Computed values

formula; symmetry; case; functional; remark; cell volume per atom [Å³ per atom]; measured
MgO8Zn7; P3m1, no. 156; -; PBE; -; 12.4; -
FeGa2Te4; P-42m; at 1.5 GPa; MACE-MPA-0 (machine-learned potential); -; 30.0; -
rutile GeO2; -; at 2.5 GPa; rigid-ion Morse (force field); -; 9.3; GeO2 (P42/mnm) at ambient pressure: volume 9.21 Å³/atom (diffraction)
BaBiNa; P-62m, no. 189; (0001)-plane biaxial strain: +1.5%; PBEsol; -; 36.7; unstrained BaBiNa (P-62m): volume 36.16 Å³/atom (diffraction)
CdMgSSe; Pmm2, no. 25; -; PET-OMat-S (machine-learned potential); -; 26.4; -
AgInSe2; P4/nmm; -; PET-OMAD-S (machine-learned potential); -; 21.9; AgInSe2 (I-42d): volume 27.00 Å³/atom (diffraction)
Al4Co3Rh; Im-3m, no. 229; (110)-plane biaxial strain: -2.25%; PBE; -; 11.8; -
CuNdO2; I41/amd; -; PBE; -; 14.9; CuNdO2 (R-3m): volume 16.99 Å³/atom (diffraction)
GeSi5W3; Fmm2, no. 42; at 10 GPa; PBEsol; -; 13.1; -
ZnB2CSi; Pmn21; at 1.5 GPa; LDA; doubtful: it relaxed to a cell whose proportions differ from the given one's by over 8%; 11.7; -
Ag3Co2CuSn2; Amm2, no. 38; +1.5% [100] uniaxial strain; CHGNet 0.3.0 (machine-learned potential); -; 16.7; -
C5Pb; P3m1, no. 156; -; PBEsol; -; 9.5; -
O5TiW; Pmn2_1, no. 31; (010)-plane biaxial strain: -1%; PBEsol; -; 12.8; -
CoNiSi4; R-3m, no. 166; -1.5% [0001] uniaxial strain; PET-OMAD-S (machine-learned potential); -; 12.6; -
TiTaO4; P-4m2; at 16 GPa; RPBE; -; 9.9; -
Bi2Te3; R-3m; -0.5% biaxial strain in the (0001) plane; CHGNet 0.3.0+D3(BJ) (machine-learned potential); -; 33.4; unstrained Bi2Te3 (R-3m): volume 33.95 Å³/atom (diffraction)
CrNbO4; Pmn2_1, no. 31; -; PBEsol; -; 11.6; -
LaLuO6ScY; R3, no. 146; -; PBE; -; 16.2; -
Al2B6Co; R-3m, no. 166; -; PBE; not the ground state; 8.3; -
ClH; I4mm, no. 107; at 2 GPa; rev-vdW-DF2; -; 16.1; ClH (Cmc21) at ambient pressure: volume 19.77 Å³/atom (diffraction)
Cd3Hg2Te5; I-4m2, no. 119; -; Stillinger-Weber (force field); -; 33.9; -
alpha-AlAsO4; -; -; PBEsol; -; 13.9; volume 13.63 Å³/atom (293 K, diffraction)
S5Se3W4; Pm, no. 6; Pm configuration, 25% heteroatomic pairs; PET-OMAD-S+D3(BJ) (machine-learned potential); -; 17.4; -
cubic CsPbCl3; Pm-3m; +0.8% biaxial strain in the (111) plane; PBE; -; 36.9; unstrained CsPbCl3 (Pm-3m): volume 35.22 Å³/atom (diffraction)